Simulation summary

Within r2SCAN+rVV10, Cu3AuIn4Te8 (P1) is found to have a modulus of rigidity of 20 GPa and a modulus of elasticity in tension of 53 GPa.
the cubic perovskite SrTiO3 (1 0 0) surface was studied in r2SCAN meta-GGA, where its VBM depth below vacuum equals 4.22 eV. As measured, SrTiO3 (cubic perovskite, Pm-3m) has an ionisation energy of 7.5 eV ((001) face, photoelectron spectroscopy).
Within RPBE, tetragonal TiW7 (P4/mmm, No. 123) is found to have a DFT (RPBE) adsorption energy for H* of -0.81 eV, an energy of adsorption of OH (GGA-RPBE) of -1.328 eV and a RPBE ΔΔE_ads (H − OH) of 0.52 eV.
Within r2SCAN meta-GGA, cubic Ta2ReOs (Fm-3m, No. 225) is found to have a modulus of rigidity of 139 GPa and a modulus of elasticity in tension of 362 GPa.
Within r2SCAN+rVV10, cubic Zn4B6O12Se (I-43m, No. 217) is found to have a magnetization M of 0.00 μB per atom.
Within r2SCAN meta-GGA, the orthorhombic Ba6Pd (0 1 0) surface (Pnma, No. 62) is found to have a work function Φ of 2.33 eV.
Within r2SCAN+rVV10, the monoclinic BaAu2Bi2 (1 0 2) surface (P21/m, No. 11) is found to have a work function Φ of 3.85 eV.
orthorhombic NaLi6Au5 (Immm, No. 71) (compare: mixture) was studied in RPBE, where its volume V from the Hammer–Hansen–Nørskov functional (RPBE) equals 17.11 Å³ per atom and its formation energy computed using the RPBE functional equals -0.480 eV/atom.
Within r2SCAN+rVV10, cubic Y3GaC (Pm-3m, No. 221) is found to have a surface energy γ of the lowest-energy face in its most stable termination of 1.15 J m⁻² and a work function ϕ of the energetically favoured termination of the easiest-to-form crystal face of 2.84 eV.
Within HSE06 hybrid DFT, monoclinic Al3BN4 (Cm, No. 8) is found to have an average volume per atom of 9.2 Å³ per atom.
the L21 Ru2TiSi (3 1 1) surface was studied in r2SCAN meta-GGA, where its E_surf equals 3.14 J m⁻².
the ε-Fe5Al8 (1 1 0) surface was studied in r2SCAN meta-GGA, where its r2SCAN-calculated oxygen adsorption energy ΔE_O equals -1.895 eV.
The (001) surface of NaCuTe (P4/nmm) was studied in HSE06, as a correction to r2SCAN, where its HSE06-calculated ionization energy (IE) equals 3.35 eV and its EA (HSE06) equals 1.71 eV.
CdAs2 (I4122) was studied in r2SCANh, where its formation energy per atom equals -0.16 eV/atom. In the lab, CdAs2 (I4122) shows a formation enthalpy of -17.6 kJ/mol (298.15 K).
orthorhombic Ba2Ni2CuN2 (Cmce, No. 64) was studied in r2SCAN meta-GGA, where its average volume per atom equals 19.7 Å³ per atom.
Within r2SCAN meta-GGA, F at an interstitial site in beta-Ga2Se3 (Cc, No. 9) (remark: may include the filling of a band) is found to have a F binding energy (one added atom) of 1.68 eV.